orthorhombic CoMn5Si6 in Immm
functional: HSE12s
remark: not the ground state
net moment: 1.67 μB/atom

tetragonal Pt2Fe in I41/amd, ferromagnetic (110) planes stacked antiferromagnetically
functional: r2SCAN
net moment: 0.00 μB/atom

trigonal GaMnInCl6 in P312
functional: MS2
net moment: 0.56 μB/atom

TaMn2Ga in P4/mmm
functional: SCAN
net moment: 0.66 μB/atom

tetragonal CrSrO2 in P4/mmm, (100) biaxial strain, ε_∥ = +2%, ε_⊥ = 0
functional: PBEsol
net moment: 0.00 μB/atom

trigonal NiFeSe in P-3m1
functional: r2SCAN+D3(BJ)
net moment: 1.16 μB/atom

orthorhombic Pd5Fe3 in Cmmm, ferromagnetic (100) planes stacked antiferromagnetically
functional: vdW-DF-cx
net moment: 0.00 μB/atom

monoclinic Au4V in C2/m, -2.4% equibiaxial strain in (001)
functional: PBEsol
net moment: 0.00 μB/atom
lab value: unstrained Au4V (Ni4Mo type, I4/m): saturation moment per atom = 0.184 μB

tetragonal PdFeSb in P4/nmm, parallel spin alignment
functional: PBEsol
net moment: 0.81 μB/atom

Ti2FeIr2PdZnGa in I212121, +2.4% uniaxial strain along [100], other dimensions held
functional: vdW-DF2
net moment: 0.03 μB/atom

cubic Co4MnTi in F-43m, +3% equibiaxial strain in (001)
functional: LDA
net moment: 1.22 μB/atom

TiAl3-type Pt3V
functional: TM
net moment: 0.18 μB/atom
lab value: saturation moment per atom = 0.025 μB (4.2 K, high-field magnetization to 150 kOe)

monoclinic Co3RbO6 in C2/m, -1% equibiaxial strain in (010)
functional: BEEF-vdW
net moment: 0.20 μB/atom

MgMnO3 in Cmcm, on the lattice of MgVO3
functional: PBEsol
net moment: 0.60 μB/atom

tetragonal Zn4Pt5Mn in P4/mmm
functional: PBEsol
net moment: 0.43 μB/atom

rhombohedral Cu3Mn3Se8 in R-3m, 120° spin structure
functional: HSE06
net moment: 0.00 μB/atom